Calculated properties

Calculations on a neutral indium antisite on the scandium site (In_Sc) in ScIn3N4 (P4/mmm, No. 123) (32-atom supercell at -3% (001) epitaxial strain) with PBEsol yield a mean outward relaxation of the nearest neighbours around the defect of 0.035 Å and a max. displacement of host atoms of 0.052 Å.

With r²SCAN, we obtain for a neutral aluminum antisite on the arsenic site (Al_As) (next to 1 Ga and 3 In) in In2GaAlAs4 (R3m, No. 160) (pure-element reservoirs, 32-atom supercell) (remark: doubtful: it includes the strain energy of another functional's geometry) an energy of formation of 2.41 eV.

With revPBE, we obtain for neutral interstitial hydrogen (H_i) in Al3N2P (P3m1, No. 156) (pure-element reservoirs, 24-atom supercell) (remark: doubtful: it includes the strain energy of another functional's geometry) an energy of formation of 0.32 eV.

Calculations on Ta2O5 (Pmmn) with PBEsol yield a calculated lowest direct band-gap energy E_dir of 2.712 eV. In experiments on Ta2O5 (Amm2), the band gap is 4.0 eV (powder, diffuse reflectance).

Calculations on SnGeSb4Te8 (C2/m, No. 12) with HSE06@PBE (remark: doubtful: the step to a band edge, which was taken from another method's bands, may not hold here) yield a calculated lowest direct band-gap energy E_dir of 0.286 eV.

Calculations on the (11-20) In2AsSb surface (P3m1, No. 156) (4.4 Å thick film) with PBEsol yield a surface energy σ of 0.37 J m-2.

With MACE-MPA-0 (machine-learned potential), we obtain for SnGeO4 (Pmn21, No. 31) an average volume per atom of 11.1 Å³ per atom.

Calculations on Mn3As2 (C2/m, No. 12) with LDA (remark: doubtful: it includes the strain energy of another functional's geometry) yield a ΔEf of -0.06 eV per atom.

With PBE+D3(BJ), we obtain for a 2D slab of Li2Mo6P3Cl3 (Pm, No. 6) (2-layer) an average distance from each atom to its closest neighbor of 2.504 Å, a height difference Δz between the highest and lowest atoms of 12.84 Å and a mean interlayer spacing ⟨d⟩ of 7.012 Å.

With PBE+D3(BJ), we obtain for In2Sb2Se3Te3 (Cm) an a-axis lattice constant of 19.38 Å, a cell length b of 4.148 Å, a unit-cell edge length c of 7.097 Å, a ρ of 6.448 g cm⁻³, an average distance from each atom to its closest neighbor of 2.815 Å and a lattice angle β of the conventional cell of 99.36 deg.

With LDA, we obtain for a neutral missing sulfur atom (V_S) in WMoS2Se2 (P-6m2, No. 187) (cell size N_atoms = 24) a calculated maximum gap around the Fermi energy of 0.224 eV and a calculated energy of the lowest unoccupied state relative to the highest occupied state of 0.224 eV. Experimentally, WMoS2Se2 (alloy, P63/mmc) has an optical gap of 1.74 eV (nanostructure, UV-Vis absorbance).

With PET-OMat-S (machine-learned potential), we obtain for the (110) LaPtGe surface (I41md, No. 109) (6.0 Å thick film) a surface energy σ of 0.93 J m-2.

With PET-OMAD-S+D3(BJ) (machine-learned potential), we obtain for Al5Ga3Te3Se3S2 (Pm, No. 6) an arithmetic mean of the Voigt and Reuss shear moduli of 20.49 GPa, a VRH Young's modulus of 51.56 GPa, a highest Γ-point phonon frequency of the simulation cell of 444.9 cm-1, an excess enthalpy over a mechanical mixture of Pm Ga8Te3Se3S2 and Pm Al8Te3Se3S2 of -19.76 meV per atom and a VRH Poisson's ratio of 0.258.

With PBE, we obtain for the (11-20) surface of KMgAs (P63mc) (6.7 Å film) an electron affinity χ of 2.98 eV.

With LDA, we obtain for the (11-20) PdCoO2 delafossite surface (5.6 Å thick film) a surface energy σ of 2.03 J m-2.

With PET-MAD-S 1.6 (machine-learned potential), we obtain for YTh3N4 (Pm-3m) a ΔEf of -1.81 eV per atom.

Calculations on PtNiGeSi (P21/m, No. 11) with PBE yield an a-axis lattice constant of 5.383 Å, a cell length b of 3.573 Å, a unit-cell edge length c of 6.089 Å, a ρ of 10.05 g cm⁻³, an average distance from each atom to its closest neighbor of 2.388 Å and a lattice angle β of the conventional cell of 90.03 deg.

Calculations on the (110) surface of LiZn (Pm-3m) (4.3 Å film) with PBE (remark: doubtful: it includes the strain energy of another functional's geometry) yield a surface energy σ of 0.56 J m-2.

Calculations on the (010) PtPdSi2 surface (Pmc21, No. 26) (18.2 Å thick film) with PET-OMat-S (machine-learned potential) yield a surface energy σ of 1.76 J m-2.

Calculations on the (110) Li4NH surface (I41/a, No. 88) (8.5 Å thick film) with PBE+D2 yield a valence band maximum below the vacuum level of 3.48 eV.

Calculations on the (11-20) Mg2SSe surface (P3m1, No. 156) (4.1 Å thick film) with PBE+D3(BJ) yield an electron affinity χ of 3.21 eV.

With PBEsol, we obtain for the (001) surface of Ni3In2Bi2 (C2/m) (15.4 Å film) a DOS within ~0.2 eV of EF of 0.602 states/eV per atom.

With PW91, we obtain for Ta2WC3 (P21/m, No. 11) a DOS within ~0.4 eV of EF of 0.387 states/eV per atom.

Calculations on B20 NiSi (P213) with PBEsol (remark: doubtful: it includes the strain energy of another functional's geometry) yield a ΔEf of -0.48 eV per atom. When NiSi (Pnma) is measured, the formation enthalpy is -0.447 eV/atom (298 K).